First-principles data

Compound; Space group; System; Functional; Result; expt.
hexagonal Mo3W2N5; P-6m2, hexagonal; -; PBEsol; lowest ω_opt(Γ) (< 0 if imaginary) 65.21 cm-1; -
tetragonal AlZn3; I4/mmm, tetragonal; -; LDA; lowest ω_opt(Γ) (< 0 if imaginary) 113.4 cm-1; -
rhombohedral AlIn4N5; R3m, rhombohedral; -4.5% axial strain in the [1-100] direction; PET-OMat-S (machine-learned potential); lowest ω_opt(Γ) (< 0 if imaginary) 51.67 cm-1; -
V2Pd8NiRu; C2/m; -; PBEsol; lowest ω_opt(Γ) (< 0 if imaginary) -58.42 cm-1; -
orthorhombic CuSi2P3; Imm2, orthorhombic; -; PBEsol; "lowest ω_opt(Γ) (< 0 if imaginary) 85.54 cm-1; lattice thermal conductivity at 300 K, averaged over x, y and z 26.44 W m-1 K-1; isotropic average of the lattice thermal conductivity tensor at 300 K in the absence of isotopic disorder 26.84 W m-1 K-1"; -
CuInSn; R-3m; -; PBEsol; "lowest ω_opt(Γ) (< 0 if imaginary) 57.12 cm-1; phonon-limited in-plane resistivity ρ_ab at 300 K 8.283 micro-ohm cm; c-axis electron-phonon resistivity at 300 K 7.767 micro-ohm cm; electron-phonon coupling strength λ 0.396; 300 K electron mean free path 13.53 nm"; -
tetragonal RhTi2; I4/mmm, tetragonal; +1% isotropic strain within the (100) plane; PET-MAD-S 1.6 (machine-learned potential); lowest ω_opt(Γ) (< 0 if imaginary) 179.1 cm-1; -
rhombohedral ZnMgSe2; R3m, rhombohedral; -; PBEsol; "lowest ω_opt(Γ) (< 0 if imaginary) 49.67 cm-1; ε_∞ (isotropic average) 6.006; lattice thermal conductivity at 300 K, averaged over x, y and z 11.37 W m-1 K-1; κ_L (⊥ c, 300 K) 11.93 W m-1 K-1; κ_ph ∥ c at 300 K 10.24 W m-1 K-1; isotropic average of the lattice thermal conductivity tensor at 300 K in the absence of isotopic disorder 11.92 W m-1 K-1"; -
tetragonal In3AgAs2Se2; P-4m2, tetragonal; -; PBEsol; lowest ω_opt(Γ) (< 0 if imaginary) 29.94 cm-1; -
trigonal Li3FrS2; P-3m1, trigonal; +1% isotropic strain within the (10-10) plane; PBEsol; "lowest ω_opt(Γ) (< 0 if imaginary) -71.43 cm-1; ε_∞ (isotropic average) 3.053; n_∞ (orientational average) 1.747"; -
rhombohedral SnIn2SrO6; R3, rhombohedral; -; r2SCAN; "lowest ω_opt(Γ) (< 0 if imaginary) 116.5 cm-1; ε_∞ (isotropic average) 4.108; n_∞ (orientational average) 2.027; linear birefringence (e-ray index minus o-ray index) -0.048"; -
2H-MoTe2; P63/mmc, hexagonal; -3% isotropic strain within the (0001) plane; rev-vdW-DF2; "lowest ω_opt(Γ) (< 0 if imaginary) 26.04 cm-1; lattice thermal conductivity at 300 K, averaged over x, y and z 16.75 W m-1 K-1; κ_L (⊥ c, 300 K) 23.77 W m-1 K-1; κ_ph ∥ c at 300 K 2.709 W m-1 K-1; isotropic average of the lattice thermal conductivity tensor at 300 K in the absence of isotopic disorder 17.74 W m-1 K-1"; unstrained MoTe2 (P63/mmc): thermal conductivity = 19 W/(m K) (single crystal, in the basal plane, 300 K, beam-offset TDTR), thermal conductivity = 2.5 W/(m K) (single crystal, along c, 300 K, TDTR)
trigonal GeI2; P3m1, trigonal; -; LDA; lowest ω_opt(Γ) (< 0 if imaginary) 16.22 cm-1; -
orthorhombic SnCsH; Ama2, orthorhombic; -; r2SCAN; lowest ω_opt(Γ) (< 0 if imaginary) 38.50 cm-1; -
trigonal OsTi2; P-3m1, trigonal; -; r2SCAN; lowest ω_opt(Γ) (< 0 if imaginary) 134.9 cm-1; -
CrB-type ScSi; Cmcm, orthorhombic; -; HSE06; lowest ω_opt(Γ) (< 0 if imaginary) 192.5 cm-1; -